First-principles data

Q: What does PET-MAD-S 1.6 (machine-learned potential) give for As₂S₅ in Fdd2?
A: The Hill shear modulus is 4.39 GPa, the modulus of elasticity (Hill average) is 10.55 GPa, the Poisson's ratio (Hill) is 0.201, the longitudinal sound speed in the polycrystalline material is 2.202 km/s, the speed of sound (shear waves, polycrystal) is 1.347 km/s and the θ_D^el is 141.9 K.
In the lab, As2S5 (amorphous) shows a longitudinal speed of sound of 2.22 km/s.

Q: What does PET-OMAD-S (machine-learned potential) give for Ca2CuSi in Amm2?
A: The K_0 is 46 GPa.

Task: estimate the r2SCAN+D3(BJ)+SOC result for HfZrN₂Se in C2/m (remark: doubtful).
Answer: hole effective mass (harmonic mean over directions) 0.425 mₑ

Task: estimate the vdW-DF3-opt2 result for HfZrMoCu in P4mm.
Answer: DOS within ~0.2 eV of E_F 0.869 states/eV per atom and mean Fermi velocity ⟨v_F⟩ 3.782 10⁵ m/s

Task: estimate the r2SCAN result for orthorhombic YInO₃ (+0.8% biaxial strain in the (010) plane) (remark: without LO-TO splitting).
Answer: highest optical phonon frequency at Γ 614 cm⁻¹
Measurements on unstrained YInO3 (P63cm) find a highest zone-centre phonon of 611 cm⁻¹ (powder, 295 K, Raman).

Q: What does LDA give for Sr₂PdPtAs₂ in Pc?
A: The DOS within ~0.4 eV of E_F is 0.424 states/eV per atom.

Task: estimate the HSE06 result for Y₂ZrAl₆ in P6/mmm (on the lattice of Sc2ZrAl6).
Answer: calculated band gap 0.00 eV

Q: What does LDA give for Mn₂FePb in F4̄3m (remark: not the ground state; doubtful: it includes the strain energy of another functional's geometry)?
A: The formation enthalpy is 0.80 eV per atom.

Q: What does HSE06 give for MgCa4O5 in I4/m (remark: doubtful)?
A: The CBM effective mass is 0.59 mₑ.

Q: What does PBEsol give for NbMo2Pt in P42/mmc?
A: The volume per atom is 15.7 Å^3/atom.

Task: estimate the PBEsol result for In₂Sb in C2/m (remark: without LO-TO splitting).
Answer: highest optical phonon frequency at Γ 117 cm⁻¹

Q: What does r2SCAN give for MgNi in P4/mmm?
A: The lowest Γ-point phonon frequency excluding acoustic modes (imaginary reported as negative) is 281.6 cm⁻¹.

Q: What does PBEsol give for Zr₃Co₂In₃ in P6̄2m (remark: without LO-TO splitting)?
A: The highest optical phonon frequency at Γ is 216 cm⁻¹.

Q: What does PBEsol give for PdCuSn₂ in Fm3̄m (remark: without LO-TO splitting)?
A: The highest optical phonon frequency at Γ is 114 cm⁻¹.

Q: What does LDA give for NaAgLiSb in P6₃mc?
A: The highest Gamma-point phonon wavenumber of the calculated cell is 344.4 cm⁻¹.

Q: What does RPA@r2SCAN give for VCo₃Zn₂ in P4/mmm (remark: doubtful: it includes the strain energy of another functional's geometry)?
A: The formation enthalpy is -0.04 eV per atom.